Simulation summary

HSE06@PBE predicts that the (010) ordered Si0.5Ge0.5 surface [Imm2] (7.9 Å film with H-terminated surfaces) has a calculated E_gap of 1.80 eV. In the lab, Si0.5Ge0.5 (alloy, amorphous) shows an optical gap of 1.43 eV (film, hydrogenated a-Si,Ge:H, about 50 at.% Ge, magnetron sputtered, Tauc plot).

GGA-PBEsol gives the (010) surface of InGa2PSb2 [Imm2] (8.6 Å film) (remark: doubtful: the gap is so narrow that the bands may be crossed or inverted) a calculated E_gap of 0.09 eV.

GGA-PBEsol predicts that TiV2NbSi4 [Pmm2] has a calculated E_gap of 0.00 eV.

HSEsol gives an ultrathin sheet of Hf2Sn2Se3S5 [Cm] (layer number N = 1) a calculated E_gap of 0.67 eV.

PBE+D3(BJ) predicts that a sheet of Hf2SSe2Te [Cm] (1 layer) has a calculated E_gap of 0.00 eV.

r2SCAN+rVV10 predicts that a sheet of Sb2S3 [C2/m] (2 layers) has a calculated E_gap of 1.27 eV. In the lab, bulk Sb2S3 (Pnma) shows a band gap of 1.68 eV.

LAK predicts that Cd3F2Br2Cl2 [Fmmm] has a calculated E_gap of 3.02 eV.

SCAN gives ordered PbSe0.5S0.5 [P4/mmm] a calculated E_gap of 0.48 eV. In the lab, PbSe0.5S0.5 (alloy, Fm-3m) shows a band gap of 0.33 eV (300 K).